Q: What does SevenNet-l3i5 (machine-learned potential) give for As4 Bi1 La5 (space group R3̄m) (remark: without LO-TO splitting)?
A: The highest Γ-point phonon frequency is 165 1/cm.

Task: estimate the rVV10 result for C₁₀H₄F₃NO₂S (space group P2₁/c) (at p = 6 GPa) (remark: without LO-TO splitting).
Answer: highest Γ-point phonon frequency 3274 1/cm

Q: What does SG4 give for Hg2 Li1 S4 Tl1 (space group I4̄2m) (remark: without LO-TO splitting)?
A: The highest Γ-point phonon frequency is 360 1/cm.

Task: estimate the DFT-PBEsol result for NaCl-type InP (remark: without LO-TO splitting).
Answer: highest Γ-point phonon frequency 171 1/cm
As measured, InP (zinc blende (B3), F-43m) has a highest zone-centre phonon of 306.9 cm⁻¹ (confocal micro-Raman).

Q: What does SevenNet-l3i5 (machine-learned potential) give for As2 Ga3 Se1 (space group P3̄m1) (remark: without LO-TO splitting)?
A: The highest Γ-point phonon frequency is 139 1/cm.

Task: estimate the MACE-MPA-0 (machine-learned potential) result for Al1 In1 S3 (space group R3c) (remark: without LO-TO splitting).
Answer: highest Γ-point phonon frequency 329 1/cm

Q: What does DFT-PBEsol give for Ag2 Hg1 S3 Se1 Si1 (space group Cm) (remark: without LO-TO splitting)?
A: The highest Γ-point phonon frequency is 492 1/cm.

Q: What does DFT-r2SCAN give for ordered In₀.₅Al₀.₅As (space group P3m1) (remark: without LO-TO splitting)?
A: The highest Γ-point phonon frequency is 351 1/cm.

Task: estimate the PET-OMat-S (machine-learned potential) result for Ga1 Mo1 Ni2 (space group P4/mmm) (remark: without LO-TO splitting).
Answer: highest Γ-point phonon frequency 234 1/cm

Q: What does PET-OMat-S (machine-learned potential) give for NiCo4Ga3 (space group P4/mmm) (remark: without LO-TO splitting)?
A: The highest Γ-point phonon frequency is 246 1/cm.

Q: What does GAM give for Sb1 Sc2 Te1 (space group R3̄m) (remark: without LO-TO splitting)?
A: The highest Γ-point phonon frequency is 186 1/cm.

Q: What does MACE-MPA-0 (machine-learned potential) give for Hf3 O1 Si1 (space group Cmcm) (remark: without LO-TO splitting)?
A: The highest Γ-point phonon frequency is 362 1/cm.

Task: estimate the SevenNet-l3i5+D3(BJ) (machine-learned potential) result for Al1 N2 Y1 (space group C2/m) (remark: without LO-TO splitting).
Answer: highest Γ-point phonon frequency 665 1/cm

Q: What does MACE-MPA-0 (machine-learned potential) give for Ag3 C6 K2 Na1 (space group C2/m) (remark: without LO-TO splitting)?
A: The highest Γ-point phonon frequency is 1934 1/cm.

Q: What does r²SCAN+D3(BJ) give for C12H16Cl2AgN4O8 (space group P-1) (remark: without LO-TO splitting)?
A: The highest Γ-point phonon frequency is 3511 1/cm.

Q: What does PET-OMat-S (machine-learned potential) give for Ge1 Mo1 Si1 Ta1 V2 (space group Pm) (remark: without LO-TO splitting)?
A: The highest Γ-point phonon frequency is 427 1/cm.

Task: estimate the DFT-r2SCAN result for antiperovskite Ba₃SnO (space group Pm3̄m) (remark: without LO-TO splitting).
Answer: highest Γ-point phonon frequency 170 1/cm

Task: estimate the PET-OMat-S (machine-learned potential) result for Ni1 Ta1 (space group Pm3̄m) (remark: without LO-TO splitting).
Answer: highest Γ-point phonon frequency 143 1/cm

Task: estimate the DFT-HSE06 result for rock-salt YN (space group Fm-3m) (remark: without LO-TO splitting).
Answer: highest Γ-point phonon frequency 214 1/cm

Task: estimate the PET-OMat-S (machine-learned potential) result for ordered Cs₀.₅K₀.₅ZnAs (space group P3̄m1) (remark: without LO-TO splitting).
Answer: highest Γ-point phonon frequency 218 1/cm

Q: What does MACE-MPA-0 (machine-learned potential) give for Al6 As4 N1 P1 (space group Pm) (remark: without LO-TO splitting)?
A: The highest Γ-point phonon frequency is 591 1/cm.

Q: What does DFT-r2SCAN give for C₄H₁₂Cl₂CoN₂₀ (space group P4nc) (at p = 4 GPa) (remark: without LO-TO splitting)?
A: The highest Γ-point phonon frequency is 3587 1/cm.

Q: What does DFT-PBEsol give for La3NbO7 (space group Pnma) (-1.2% biaxial strain in the (100) plane) (remark: without LO-TO splitting)?
A: The highest Γ-point phonon frequency is 808 1/cm.

Q: What does MACE-MPA-0 (machine-learned potential) give for Al1 As1 Bi1 P1 (space group Cm) (remark: without LO-TO splitting)?
A: The highest Γ-point phonon frequency is 374 1/cm.

Q: What does DFT-PBEsol give for Co2CuAl4 (space group I4/mmm) (remark: without LO-TO splitting)?
A: The highest Γ-point phonon frequency is 318 1/cm.

Task: estimate the DFT-PBEsol result for As1 Lu1 O6 Sr2 (space group C2/m) (remark: without LO-TO splitting).
Answer: highest Γ-point phonon frequency 773 1/cm

Task: estimate the DFT-PBEsol result for MgBi2O6 (space group C2/m) (remark: without LO-TO splitting).
Answer: highest Γ-point phonon frequency 673 1/cm

Q: What does SevenNet-0 (machine-learned potential) give for B2 Fe2 Mn1 (space group P4/mbm) (remark: doubtful: it relaxed to a cell whose proportions differ from the given one's by over 8%; without LO-TO splitting)?
A: The highest Γ-point phonon frequency is 815 1/cm.

Q: What does DFT-HSE06 give for Cu2 Lu1 Mg1 (space group Amm2) (remark: without LO-TO splitting)?
A: The highest Γ-point phonon frequency is 217 1/cm.

Q: What does PET-OMat-S (machine-learned potential) give for MgSc2Co (space group P4/mmm) (remark: without LO-TO splitting)?
A: The highest Γ-point phonon frequency is 252 1/cm.

Task: estimate the DFT-PBEsol result for La1 S4 V1 (space group I4₁/a) (remark: without LO-TO splitting).
Answer: highest Γ-point phonon frequency 474 1/cm

Q: What does rVV10 give for monoclinic tetrathiafulvalene (C₆H₄S₄) (remark: without LO-TO splitting)?
A: The highest Γ-point phonon frequency is 3140 1/cm.